Simulation summary

| formula | symmetry | system | method | remark | result | measured |
|---|---|---|---|---|---|---|
| WFeAl4 | F222, No. 22 | double counting: fixed, kelvin: 600 | PBEsol+DMFT at 600 K with a fixed double counting, paramagnetic | - | DMFT spectral gap in the paramagnetic state 0.0 eV; correlation-induced mass enhancement calculated with DMFT 2.1; Sommerfeld constant per formula unit calculated within DMFT 54.1 mJ/(mol K²); largest long-lived local moment along one axis in paramagnetic DMFT 1.3 μB; largest instantaneous local magnetic moment along one axis from DMFT 2.05 μB | - |
| GdRh2P2 | P4/nmm | - | r²SCAN | the magnetic order is undecided | magnetization M 0.00 μB per atom | - |
| BaDy2PdO5 | P4/mbm, No. 127 | - | HSE06 | - | volume per atom 13.7 Å3/atom | volume = 13.93 Å³/atom (diffraction) |
| Co2Ge3Se4S4 | I-4 | - | r²SCAN | - | mass density 4.27 g/cm^3; decomposition energy ΔEd (compound minus competing phases) 71 meV atom⁻¹; cohesive energy Ec 3.65 eV atom⁻¹ | - |
| EuOs4B4 | P42/nmc, No. 137 | - | PBE | - | formation energy per atom -0.16 eV atom⁻¹ | - |
| ZnFeCl4 | R-3m, No. 166 | - | r2SCAN+U+rVV10 | the magnetic order is undecided | magnetization M 0.67 μB per atom | - |
| AgTiBS4 | Cmcm, No. 63 | - | r²SCAN | - | mass density 4.04 g/cm^3; cohesive energy Ec 4.31 eV atom⁻¹; density of states at the Fermi level 0.145 per eV per atom | - |
| V2FePt3 | P2/c, No. 13 | - | r²SCAN | - | formation energy per atom -0.56 eV atom⁻¹ | - |
| SrCaTi2N4 | P4/nmm, No. 129 | - | r²SCAN | - | magnetization M 0.00 μB per atom | - |
| Ti2FeCo | Fm-3m | - | r²SCAN | - | magnetization M 0.24 μB per atom | - |
| dipotassium hexafluoromanganate (K2MnF6) | P-3m1, No. 164 | - | r2SCAN+U | - | formation energy per atom -2.94 eV atom⁻¹ | - |
| Rb2MgBr4 | I4/mmm, No. 139 | - | r²SCAN | - | ion-clamped dielectric constant (r²SCAN) 2.78 | - |
| LiYZr2O6 | Pca21, No. 29 | - | HSE06 | - | theoretical minimum direct energy gap 6.08 eV | - |
| CaF2·3H2O | P1, No. 1 | - | r2SCAN+D3 | - | formation energy per atom -1.82 eV atom⁻¹ | - |
| L12 ZrPt3 | Pm-3m, No. 221 | - | r²SCAN | - | shear elastic modulus 111 GPa; Young's modulus 288 GPa | - |
| Be3H4F2 | P1 | - | r²SCAN | - | magnetization M 0.00 μB per atom | - |
| Ar2LaInF6 | Fm-3m, No. 225 | - | HSE06 | - | volume per atom 17.7 Å3/atom | - |
| HfZr2W6 | I41/amd, No. 141 | - | r²SCAN | - | bulk elastic modulus 226 GPa | - |
| PdCr2O4 | I41/amd, No. 141 | - | a test of r2SCAN+U's magnetic order (no splitting calculated) | - | mean altermagnetic spin-splitting energy calculated with the HSE06 hybrid functional 0.000 eV | - |
| Al3B2P3O12(PO4)2 | I-4, No. 82 | - | DD-r2SCANH | - | theoretical energy band gap 10.83 eV | - |
| vanadium(III) oxyfluoride (VOF) | Pmmn, No. 59 | - | r2SCAN+rVV10 | - | highest magnetic moment on any atom 1.51 μB; magnetic polarization J 0.00 T; energy change from FM to the most stable non-FM ordering -3.5 meV per magnetic atom | - |
| calcium carbonate (CaCO3) | P21/m, No. 11 | - | PBE | - | formation energy per atom -2.24 eV atom⁻¹ | CaCO3 (R-3c): formation enthalpy = -288.4 kcal/mol, or -2.501 eV/atom (298 K) |
| Ca5Ni9Sn2B2 | P-6m2, No. 187 | - | r²SCAN | - | magnetization M 0.00 μB per atom | - |
| tetragonal WO3 | P4/ncc | - | PBE | - | mass density 6.77 g/cm^3; decomposition energy ΔEd (compound minus competing phases) 5 meV atom⁻¹; cohesive energy Ec 6.61 eV atom⁻¹ | WO3 (P21/c): density = 7.16 g/cm³ (crystalline, approximate), cohesive energy = 2439.8 kJ/mol (enthalpy of atomisation at 298.15 K) |
| Sc2Rh6B | Fm-3m, No. 225 | - | PBE | - | mass density 9.25 g/cm^3; decomposition energy ΔEd (compound minus competing phases) -72 meV atom⁻¹; cohesive energy Ec 6.19 eV atom⁻¹; density of states at the Fermi level 0.64 per eV per atom | - |
| Ac2PbSb4 | P-4m2, No. 115 | - | r2SCAN+rVV10 | - | formation energy per atom -0.82 eV atom⁻¹ | - |
| HBO2 | R3 | wavelength: 1064 | crystal optics for second-harmonic generation (r2SCAN's bands, shifted to HSE06's gap) | - | birefringence value (Δn) at λ = 1064 nm 0.024; shortest phase-matched second-harmonic wavelength 288 nm | - |
| Ba2LaNiO5 | Ima2, No. 46 | - | r²SCAN | - | formation energy per atom -2.62 eV atom⁻¹ | - |
| LuTiSiH | P4/nmm, No. 129 | - | r²SCAN | - | formation energy per atom -0.73 eV atom⁻¹ | - |
| MnMoBr6 | P312, No. 149 | - | r2SCAN+U+rVV10 | - | volume per atom 27.8 Å3/atom | - |
| Mn2OCl2 | I-4m2, No. 119 | - | a test of r2SCAN+U+rVV10's magnetic order (no splitting calculated) | - | mean altermagnetic spin-splitting energy calculated with the HSE06 hybrid functional 0.000 eV | - |
| NaLaSb2 | P63/mmc, No. 194 | - | r2SCAN+rVV10 | - | formation energy per atom -0.85 eV atom⁻¹ | - |